[r²SCAN] CuOF in C2/m (remark: doubtful: it includes the strain energy of another functional's geometry): formation energy = -0.86 eV/atom
[r²SCAN] Co-Ag-Cu-Sn compound Co7AgCuSn3 in Imm2: net magnetic moment = 0.93 μB/atom
[r²SCAN] Ca4TiRuO8 in Cmmm: density of states within about 0.4 eV of the Fermi level = 0.203 states/eV per atom, spin polarisation near the Fermi level = -98.98 %, largest spin moment on one atom = 1.423 μB
[evGW0@r²SCAN] cyclododecasulfur (S), (001) plane strained biaxially by -3%: calculated band gap = 3.56 eV; vs experimental value: unstrained S (Fddd): band gap 2.6 eV (300 K)
[HSE06] Mg2TiSiN4 in Pmn21, +1% biaxial strain in the (001) plane: volume = 11.5 Å³/atom
[HSE06] CoPdAu2In in P3m1: formation energy = -0.23 eV/atom
[PBEsol] 36H-SiC, uniaxial strain ε = +4.5% along [0001]: volume = 10.7 Å³/atom; vs experimental value: unstrained SiC (P3m1): volume 10.33 Å³/atom (diffraction)
[OFR2] Ti5Al2C3 MAX phase: calculated band gap = 0.00 eV
[mBEEF] manganese gallium silicide Mn2Ga2Si in P-3m1, alternating spin-up and spin-down (11-20) planes (remark: doubtful: it includes the strain energy of another functional's geometry): energy relative to the ferromagnetic start = 152.0 meV per Mn atom
[PBEsol] tantalum silicide Ta2Si in I4/mcm, uniaxial strain ε = +0.8% along [100]: calculated band gap = 0.00 eV; vs experimental value: unstrained Ta2Si (I4/mcm): band gap 0 eV (metallic, no gap)
[HSE06] cesium mercury thallium chloride CsHgTlCl6 in P312, uniaxial strain ε = +3% along [11-20]: volume = 35.8 Å³/atom
[HSE06] potassium zirconium oxide K2Zr2O5 in C2/m, in the K2Ti2O5 lattice: calculated smallest direct gap = 5.524 eV, median energy of the optical transitions = 10.62 eV
[r²SCAN] Ta-Ru-In compound Ta8Ru3In in P4/mmm: density of states within about 0.4 eV of the Fermi level = 0.815 states/eV per atom
[LDA] Mn-Ni-Sn compound MnNiSn in P63/mmc, in the MnNiGe lattice: density of states within about 0.2 eV of the Fermi level = 0.709 states/eV per atom, spin polarisation near the Fermi level = -27.49 %, largest spin moment on one atom = 2.090 μB, magnetocrystalline anisotropy (positive for an easy axis) = 0.085 meV/atom, magnetocrystalline anisotropy per volume (positive for an easy axis) = 1.187 MJ/m³, orbital moment of the most magnetic element = 0.022 μB
[r²SCAN] Zr-Pd-Cu compound ZrPd2Cu in I4/mmm, (110) plane strained biaxially by -4.5%, remaining dimensions unchanged: mean distance to the nearest neighbour = 2.689 Å, shortest distance from Zr to its first shell of neighbours = 2.689 Å, longest distance from Zr to its first shell of neighbours = 2.816 Å
[HSE06] magnesium cadmium zinc oxide Mg2CdZn2O5 in I-4m2: calculated band gap = 2.72 eV
[r²SCAN+D3(BJ)] hafnium selenide HfSe3 in P21/m, (001) plane strained biaxially by -3%, remaining dimensions unchanged: mean distance to the nearest neighbour = 2.525 Å, shortest distance from Hf to its first shell of neighbours = 2.687 Å, longest distance from Hf to its first shell of neighbours = 2.801 Å
[PBEsol] lanthanum copper oxide La2CuO4 in Cmce, (001) plane strained biaxially by -1%: density of states within about 0.4 eV of the Fermi level = 0.162 states/eV per atom, energy relative to the unstrained cell = 2.010 meV/atom, mean in-plane stress, positive in tension = -2.196 GPa
[HSEsol] Ru3GaGe2 in P-6m2: density of states within about 0.4 eV of the Fermi level = 0.697 states/eV per atom
[r²SCAN] Sc-Ni-Hg compound Sc3Ni2Hg in P4/mmm: formation energy = -0.49 eV/atom
[r²SCAN+rVV10] zirconium tungsten oxide Zr7W6O30 in P3: volume = 13.7 Å³/atom
[HSE06] copper bismuth sulfide CuBiS2 in I-42d, in the CuInS2 lattice: calculated smallest direct gap = 0.980 eV; vs experimental value: unstrained CuBiS2 (Pnma): band gap 1.65 eV (approximate value)
[AK13] TeOI2 in Pmmn: calculated band gap = 1.58 eV
[PBEsol] Hf-V-Mo compound Hf2V3Mo2 in R-3m: bulk modulus = 179 GPa
[r²SCAN50] K2MnGeF6 in R-3, collinear up-up-down state: calculated band gap = 7.77 eV
[r²SCAN] yttrium oxide YO2 in C2/m: median energy of the optical transitions = 9.854 eV
[MACE-MPA-0 (machine-learned potential)] WV4 in I4/m: elastic constant C44 = 36.71 GPa, Poisson's ratio (Hill average) = 0.387, longitudinal speed of sound in a polycrystal = 5.518 km/s, transverse speed of sound in a polycrystal = 2.366 km/s, elastic Debye temperature = 330.7 K
[PBEsol] V9Nb4 in R-3m: density of states within about 0.4 eV of the Fermi level = 1.172 states/eV per atom
[HSE12] Co-Au compound CoAu7 in Fm-3m (remark: not the ground state; doubtful): net magnetic moment = 0.26 μB/atom
[MS1] tantalum tin sulfide TaSn2S6 in R-3: density of states within about 0.2 eV of the Fermi level = 0.229 states/eV per atom
[LDA] Zr4PSe5 in C2/m (remark: doubtful: it includes the strain energy of another functional's geometry): formation energy = -1.45 eV/atom
[TM] W-Co-Ag-Cu compound W2CoAg4Cu in P4/mmm, in the W2CoPt4Cu lattice: net magnetic moment = 0.61 μB/atom